Task: estimate the DFT (PBEsol) result for CoPtNi2Si4 [I4mm] (biaxial ε∥ = +1.2%, (001) plane).
Answer: volume 12 Å³ per atom

Q: What does DFT (PBEsol) give for diamond cubic Sn?
A: The volume is 35 Å³ per atom.
In experiments on it, the volume is 34.19 Å³/atom (diffraction).

Task: estimate the DFT-LDA result for BiAsTe3 [C2/m].
Answer: volume 31 Å³ per atom

Task: estimate the DFT-LDA result for C11H6ClO3P [P-1].
Answer: volume 10 Å³ per atom
Experimentally, C11H6ClO3P (P-1) has a volume of 11.48 Å³/atom (143 K, diffraction).

Task: estimate the GAM result for In8As7Sb [P-4m2] (biaxial ε∥ = +1.2%, (001) plane).
Answer: volume 32 Å³ per atom

Task: estimate the HSE06 hybrid DFT result for Rb3TaSeTe3 [R3m].
Answer: volume 43 Å³ per atom

Task: estimate the DFT (PBEsol) result for InB3AsPSb2 [I212121].
Answer: volume 18 Å³ per atom

Task: estimate the PET-OMat-S (machine-learned potential) result for cubic double perovskite Ba2ZnWO6.
Answer: volume 14 Å³ per atom
Measurements on it find a volume of 13.37 Å³/atom (diffraction).

Q: What does HSE06 hybrid DFT give for YScTl2Te4 [P2/m]?
A: The volume is 33 Å³ per atom.

Task: estimate the SevenNet-l3i5+D3(BJ) (machine-learned potential) result for C18H12N4 [P-1] (under an applied pressure of 0.5 GPa).
Answer: volume 10 Å³ per atom
Experimentally, C18H12N4 (P-1) at ambient pressure has a volume of 11.19 Å³/atom (295 K, diffraction).

Q: What does r2SCAN+rVV10 give for MoMnAs [P4/nmm]?
A: The volume is 15 Å³ per atom.

Task: estimate the SCAN result for UCdO4 [Cmmm] (uniaxial strain ∥ [001]: +0.8%).
Answer: volume 14 Å³ per atom
When unstrained UCdO4 (Cmmm) is measured, the volume is 14.09 Å³/atom (diffraction).